* Pb2ZrTiO6 in I4mm: PBEsol E_f -2.49 eV atom⁻¹
* Pt2SSe3 in P2/m: rev-vdW-DF2 E_f -0.40 eV atom⁻¹
* Al10InN12Y in P-1: BLYP (remark: doubtful: it includes the strain energy of another functional's geometry) E_f -1.02 eV atom⁻¹
* HfS4Sn in P2_1: PBE (remark: doubtful: it includes the strain energy of another functional's geometry) E_f -0.81 eV atom⁻¹
* Al4Ni3 in C2/m: PBEsol E_f -0.41 eV atom⁻¹
* CGePb2 in R3m: PET-OMat-S (machine-learned potential) E_f 0.98 eV atom⁻¹
* ScAlN2 in Pmmn: revPBE (remark: doubtful: it includes the strain energy of another functional's geometry) E_f -1.28 eV atom⁻¹
* IrNi2Pt4RuSi8 in Cm: LDA (remark: doubtful: it includes the strain energy of another functional's geometry) E_f -0.71 eV atom⁻¹
* stannic oxide (SnO2) in P6_222: SevenNet-0 (machine-learned potential) E_f -1.28 eV atom⁻¹; vs measured: SnO2 (P42/mnm): formation enthalpy -577.6 kJ/mol (298 K)
* AlAs2In2P in Pm: rSCAN (remark: doubtful: it includes the strain energy of another functional's geometry) E_f -0.46 eV atom⁻¹
* HfSi2Ti in Pmn2_1: PBEsol E_f -0.86 eV atom⁻¹
* InGa3N4 in Cm: PBEsol E_f -0.42 eV atom⁻¹
* β-silicon nitride: PBE+D3(BJ) (remark: doubtful: it includes the strain energy of another functional's geometry) E_f -1.21 eV atom⁻¹; vs measured: formation enthalpy -828 kJ/mol (powder, 298.15 K, fluorine combustion calorimetry)
* MoO9W2 in P-3m1: RPBE E_f -2.00 eV atom⁻¹
* KBiPb in Imma: vdW-DF-cx (remark: doubtful: the k-mesh, or the interpolation on it, may be too coarse) E_f -0.34 eV atom⁻¹
* CuO2Rb3 in P2_1/c: MACE-MPA-0 (machine-learned potential) E_f -1.10 eV atom⁻¹
* GaInSeTe in P2/m: SevenNet-l3i5 (machine-learned potential) E_f -0.31 eV atom⁻¹
* In2SeTe, ultrathin sheet: r²SCAN E_f -0.55 eV atom⁻¹
* ZrWSi in P-62m: PET-OMat-S (machine-learned potential) E_f -0.56 eV atom⁻¹
* S5Se in C2: optB88-vdW E_f -0.11 eV atom⁻¹
* NiSi2Ti in Pmn2_1: PET-OMat-S (machine-learned potential) E_f -0.54 eV atom⁻¹
* CdZn5O6 in R3: r²SCAN (remark: doubtful: it includes the strain energy of another functional's geometry) E_f -1.57 eV atom⁻¹
* Zr3SeS5, sheet: PET-OMAD-S (machine-learned potential) E_f -1.53 eV atom⁻¹
* Ba2O9Sn3Sr in P-3m1: PBE (remark: doubtful: it includes the strain energy of another functional's geometry) E_f -2.16 eV atom⁻¹